crystal	space group	case	method	remark	result	measured
ZrGe$_{2}$SiO$_{8}$	No. 65	ε$_{biax}$ = -1.6% in the (001) plane	DFT-PBEsol	-	calculated direct gap E$_{g}$,dir 2.185 eV	-
Sr$_{3}$WO$_{6}$	No. 148	-	WC	doubtful: it includes the strain energy of another functional's geometry	E$_{f}$ -2.82 eV atom⁻¹	-
rhombohedral BaTiO3	R3m	+1.5% biaxial strain in the (0001) plane	GLLB-SC	-	calculated VBM–CBM gap 4.48 eV	unstrained BaTiO3 (perovskite, P4mm): band gap 3.3 eV (approximate)
cubic LaAlO3	Pm-3m	+2% uniaxial strain along [110]	DFT-PBEsol	-	average volume per atom 10.8 Å^3/atom	unstrained LaAlO3 (Pm-3m): volume 11.08 Å³/atom (diffraction)
MgGeSb$_{2}$	No. 33	ε$_{biax}$ = -1% in the (001) plane	DFT-PBEsol	-	distance from germanium to the furthest atom in its first coordination sphere 2.658 angstrom; strain along the (001) plane normal 0.729 %	-
rock-salt TaC	Fm-3m	-	AM05	without LO-TO splitting	maximum zone-center phonon frequency (no LO-TO splitting) 566 cm^-1	-
AgCuPt	No. 156	-	EAM (force field)	-	stiffness matrix element C44 40.36 GPa; Poisson's ratio (Voigt–Reuss–Hill average) 0.346; polycrystalline longitudinal sound velocity 3.903 km s⁻¹; polycrystalline transverse sound velocity 1.895 km s⁻¹; Debye temperature from elastic constants 260.7 K	-
YLu$_{3}$Ni$_{4}$Sb$_{4}$	No. 215	under 3 GPa pressure	HSE03	-	calculated direct gap E$_{g}$,dir 0.275 eV	-
NaZnAs	P4/nmm	on the lattice of NaZnSb	DFT-PBEsol	-	average nearest-neighbor distance ⟨d$_{NN}$⟩ 2.857 angstrom; mean distance d$_{avg}$ of the 4 nearest atoms from the As site 2.646 angstrom	-
Ta$_{3}$Ru$_{5}$B$_{2}$	No. 127	uniaxial strain ε = -1.2% along [110]	DFT-PBE	doubtful: the k-mesh, or the interpolation on it, may be too coarse	unit-cell parameter c 3.014 angstrom; crystal density 13.31 g/cm3; average nearest-neighbor distance ⟨d$_{NN}$⟩ 2.332 angstrom; shortest B–neighbor distance in the first coordination shell 2.180 angstrom; distance from boron to the furthest atom in its first coordination sphere 2.214 angstrom; mean transverse strain ε$_{trans}$ 0.313 %	-
PbMgSSe	No. 123	-	DFT-PBE	-	E$_{f}$ -0.77 eV atom⁻¹	-
Hg$_{3}$Sb	No. 25	fixed Ag$_{3}$Sb cell	DFT (LDA)	-	lowest optical-branch frequency at the BZ center (negative for an imaginary mode) 46.95 cm^-1	-